DFT results

With CAM-B3LYP, we obtain for wurtzite beryllium monoxide a computed maximum gap around the Fermi energy of 13.23 eV and a computed gap between the highest occupied and lowest unoccupied levels of 13.23 eV. Experiment gives it a band gap of 10.6 eV.
With GGA-PBEsol, we obtain for neutral Va_S (4-fold site) in ordered Cd₀.₇₅Zn₀.₂₅S₀.₅Se₀.₅ (space group Amm2, no. 38) (32-atom cell) a computed maximum gap around the Fermi energy of 0.376 eV and a computed gap between the highest occupied and lowest unoccupied levels of 0.376 eV.
Calculations on neutral Va_Te (site 2 of 2) in ordered AlTeCl₀.₅I₀.₅ (space group Cm, no. 8) (36-atom cell) with MN15 yield a computed maximum gap around the Fermi energy of 3.470 eV and a computed gap between the highest occupied and lowest unoccupied levels of 3.470 eV.
With HSE, we obtain for Bi_S in gadolinium sulfofluoride (GdSF) (space group P4/nmm, no. 129) (1 in 8) a computed maximum gap around the Fermi energy of 0.454 eV, a computed gap between the highest occupied and lowest unoccupied levels of 0.340 eV, a net spin magnetisation per cell of 57 μ_B and a highest spin magnetic moment among all atomic sites of 6.948 μ_B. Experimentally, undoped GdSF (P4/nmm) has a band gap of 2.53 eV (optical absorption edge).